formula, space group, case, method, remark, result, experiment
ScY5AsS5, "P1, No. 1", -, PET-MAD-S 1.6 (machine-learned potential), -, shear modulus (Hill average) 45.19 GPa; Young's modulus (Hill average) 116.0 GPa; highest zone-centre vibration of the computed cell 285.8 cm⁻¹; energy of mixing from Sc6AsS5 and Y6AsS5 in the C2/m structure 9.993 meV/atom; Poisson's ratio (Hill average) 0.283; longitudinal speed of sound in a polycrystal 5.612 km/s, -
Ge7C, "R3m, No. 160", "neutral carbon monovacancy (VC), under -1.6% of biaxial strain in the (111) plane, 32-atom cell", SCAN, -, density of states within about 0.4 eV of the Fermi level 0.290 states/eV per atom, -
(100)-oriented zirconium disulfide surface, "P2_1/m, No. 11", 4.8 Å film, r2SCAN+rVV10, -, ionization energy 6.22 eV, "ZrS2 (P-3m1): ionisation energy 6.9 eV (single crystal, (001) face, photoemission threshold)"
VNbO5, "C2, No. 5", "neutral oxygen monovacancy (v_O) (site 1 of 6), 28-atom cell, from the pure elements", DFT-PBEsol, -, formation energy 5.22 eV, -
Na2H4InO4Cl, "P4/nmm, No. 129", -, DFT-HSE06, -, calculated band gap 5.19 eV, -
CuSrO2, "Cmcm, No. 63", "sulfur at the oxygen position (SO) (3-fold site), 1 in 16", DFT-PBEsol, -, substitution energy 2.31 eV, -
Au6CuIn2, P42/mnm, "(001) surface, 4.0 Å film", optB88-vdW, -, work function 4.28 eV, -
LaGe, Cmcm, -, DFT-PBEsol, -, volume 25.8 Å³/atom, volume 26.46 Å³/atom (diffraction)
InBr3, C2/m, -, HSE06+D3, -, calculated band gap 3.84 eV, -
SnAu3Sc4, "R-3m, No. 166", -, DFT-PBEsol, -, calculated band gap 0.00 eV, -
(110)-oriented ZnCu4La5 surface, "P4/mmm, No. 123", 7.6 Å film, DFT-r2SCAN, -, mean distance to the nearest neighbour 3.052 Å; distance between the film's outermost nuclei 5.171 Å; shortest distance between two atoms 2.914 Å, -
InPt5, "Cmmm, No. 65", -, DFT-PBEsol, -, density of states within about 0.2 eV of the Fermi level 0.928 states/eV per atom, -
AgRuCa2O6, "R3, No. 146", -, DFT-r2SCAN, -, largest spin moment on one atom 1.238 μB, -
NbWMo4, Cmm2, -, DFT-HSE06, doubtful: it includes the strain energy of another functional's geometry, formation energy -0.04 eV/atom, -
Sr6Sb3O2, -, "slab cut parallel to the (101) plane, about 15 Å thick (on the ordered crystal's own axes), with N for the outermost O", DFT-r2SCAN, -, calculated band gap 0.00 eV, -
SrCuBi, R3m, "(11-20) surface, 9.1 Å film", DFT-PBEsol, -, ionization energy 3.46 eV, -
titanium disulfide, "I4_1/amd, No. 141", "iron at the titanium position (FeTi), 1 in 8", PET-OMat-S (machine-learned potential), -, substitution energy 3.31 eV, -
(101)-oriented AuLaO surface, "P4/nmm, No. 129", 14.1 Å film, MS-PBEl, -, calculated smallest direct gap 0.863 eV, -
AlGaInScAs4, "Pm, No. 6", -, LAK, doubtful: it includes the strain energy of another functional's geometry, energy of mixing from In2GaAlAs4 and Sc2GaAlAs4 in the Amm2 structure 1.576 meV/atom, -
ordered Na0.25Li0.75S, "C222, No. 21", -, optB88-vdW, doubtful, hole mass (harmonic mean over directions) 0.826 m_e, -
Zr3Al2O, P4132, "(001) surface, 3.7 Å film", optPBE-vdW, -, work function 3.60 eV, -
(100)-oriented RuMnCaSi2 surface, "I-4m2, No. 119", 4.0 Å film, DFT-PBEsol, -, net magnetic moment 0.73 μB/atom, -
Cu2SrGeS4, "P3_221, No. 154", "neutral interstitial sulfur (S_i), 24-atom cell, from the pure elements", DFT-r2SCAN, -, formation energy 1.04 eV, -
(11-20)-oriented Al2B3P4As surface, "R3m, No. 160", 3.5 Å film, HISS, -, calculated smallest direct gap 1.925 eV, -
Ba6S5Te, "C2/m, No. 12", "neutral barium monovacancy (VBa) (site 2 of 2), 36-atom cell, from the pure elements", DFT-HSE06, doubtful: it includes the strain energy of another functional's geometry, formation energy 7.49 eV, -
(10-10)-oriented HP-SnPdLa surface, -, 13.1 Å film, r2SCAN+SOC, -, density of states within about 0.2 eV of the Fermi level 0.492 states/eV per atom, -
(110)-oriented NH4At surface, "P-43m, No. 215", 6.2 Å film, SG4, -, calculated smallest direct gap 2.564 eV, -
CrNa3H6, "R-3, No. 148", "manganese at the chromium position (MnCr), 1 in 7", DFT-r2SCAN, -, lattice constant a 5.426 Å; lattice constant c 13.08 Å; mean distance from the doped site to its 6 nearest neighbours 1.651 Å; change in volume per atom -0.724 %, -
Cu5AgP, "P4/mmm, No. 123", "neutral antisite silver on the copper sublattice (AgCu) (12-fold site), 28-atom cell", DFT-r2SCAN, -, density of states within about 0.4 eV of the Fermi level 0.319 states/eV per atom, -
(100)-oriented CuAg2Mg surface, "I4/mmm, No. 139", 8.0 Å film, HSE03, -, work function 3.98 eV, -
PtLaGe2, "P2_1/m, No. 11", "gallium at the germanium position (GaGe) (3-fold site), 1 in 16", DFT-r2SCAN, -, density of states within about 0.4 eV of the Fermi level 0.377 states/eV per atom, -
(010)-oriented HgCd2SeTe2 surface, "Cmc2_1, No. 36", 11.7 Å film, HSE12, -, calculated smallest direct gap 1.939 eV, -